At the OFR2 level, PdAg in P-6m2, #187 shows an average volume per atom of 15.6 Å³ per atom.
At the EV93 level, an Au6Ag5Sn(010) slab in C2/m, #12 (thickness t = 13.1 Å) shows a WF of 3.84 eV.
At the DFT-HSE06 level, a neutral vacancy on the oxygen sublattice (3-fold site) in Rb2Na2ThO4 in C2/m, #12 (supercell size: 27 atoms) shows a calculated largest E_g near the Fermi energy of 2.276 eV and a calculated energy gap between occupied and unoccupied states of 0.555 eV.
According to DFT-r2SCAN, HfSbSe4 in C2/m has an average DOS within approximately ±0.2 eV of the Fermi level of 0.311 states/eV per atom.
At the DFT-HSE06 level, a CrCdO6I(11-20) slab in P312, #149 (thickness t = 5.1 Å) (remark: not the ground state) shows an average nearest-neighbor distance of 1.791 Å, a separation of the film's two opposite outermost atomic planes of 4.880 Å and a shortest nearest-neighbor distance of 1.618 Å.
Measurements on Sr2SiS4 (P21/m) find an optical gap of 4.35 eV (roughly, the onset of absorption, at an unstated temperature, by diffuse reflectance, on a powder). According to DFT-HSE06, a neutral vacancy on the sulfur sublattice (5-fold site) in Sr2SiS4 in Ama2, #40 (supercell size: 28 atoms) has a calculated largest E_g near the Fermi energy of 2.956 eV and a calculated energy gap between occupied and unoccupied states of 2.956 eV.
According to DFT-HSE06, CsRbCuAuCl6 in I-4m2, #119 has a density of 3.882 g/cc, an average nearest-neighbor distance of 2.545 Å, a unit-cell edge length a of 7.353 Å, a lattice parameter c of 10.94 Å, an average distance from Cs to its 12 nearest neighbors of 3.764 Å and an average distance from Rb to its 12 nearest neighbors of 3.764 Å.
At the DFT-r2SCAN level, a La4CuZn(110) slab in P4/mmm, #123 (thickness t = 7.9 Å) shows an average nearest-neighbor distance of 3.075 Å, a separation of the film's two opposite outermost atomic planes of 5.283 Å and a shortest nearest-neighbor distance of 3.002 Å.